Simulation summary

cristobalite-type boron arsenate, +0.5% equibiaxial strain in (001) | DFT-HSE06 | calculated band gap E_g: 6.71 eV
AlInMgO4 (No. 160), using the CdInAlO4 cell parameters | DFT-r2SCAN | calculated band gap E_g: 2.72 eV
zincblende aluminum phosphide | B3PW91 | calculated band gap E_g: 2.87 eV; vs experimental value: band gap 2.42 eV (298 K)
rutile tin dioxide | rev-vdW-DF2 | calculated band gap E_g: 0.38 eV; vs experimental value: band gap 3.5 eV (n-type electrode)
wurtzite SiGe (No. 186), -2.4% equibiaxial strain in (0001) | GW (G₀W₀@PBE) | calculated band gap E_g: 0.80 eV; vs experimental value: Si0.5Ge0.5 (alloy, amorphous): optical gap 1.43 eV (film, hydrogenated a-Si,Ge:H, about 50 at.% Ge, magnetron sputtered, Tauc plot)
Ga2AgTi (No. 119) | DFT-r2SCAN | calculated band gap E_g: 0.00 eV
Pt (Fm-3m), at 20 GPa | DFT (LDA) | calculated band gap E_g: 0.00 eV; vs experimental value: Pt (Fm-3m) at ambient pressure: band gap 0 eV (a metal, no gap)
NbTa2TiN4 (No. 119), using the TiTa2NbC4 cell parameters | DFT-PBE | calculated band gap E_g: 0.00 eV
CuAu-ordered AlGaAs2 (No. 115), -3.6% strain applied along the [001] axis | DFT-r2SCAN | calculated band gap E_g: 1.38 eV
AlInN2 (No. 160), -0.5% equibiaxial strain in (0001) | DFT (LDA) | calculated band gap E_g: 0.92 eV; vs experimental value: Al0.5In0.5N (alloy, wurtzite, P63mc): optical gap 2.56 eV (film, sputtered on sapphire, degenerate n-type 10^20-10^21 cm-3, Burstein-Moss shifted)
c-boron phosphide | GFN1-xTB (tight binding) | calculated band gap E_g: 2.08 eV; vs experimental value: band gap 2.1 eV
ZrSiC2 (No. 160) | DFT-PBE | calculated band gap E_g: 0.99 eV
NaCl-type strontium sulfide, +1% strain applied along the [001] axis | GW (G₀W₀@PBE) | calculated band gap E_g: 3.89 eV; vs experimental value: unstrained SrS (Fm-3m): band gap 4.1 eV
breithauptite (nickel antimonide) (No. 194) | DFT-HSE06 | calculated band gap E_g: 0.00 eV
cesium hexachlorogermanate (Cs2GeCl6) (No. 225) | HSE06@PBE | calculated band gap E_g: 3.51 eV
hexagonal diamond silicon | GW (G₀W₀@PBE) | calculated band gap E_g: 0.91 eV; vs experimental value: band gap 1.2 eV (4-layer polytype, optical transmission)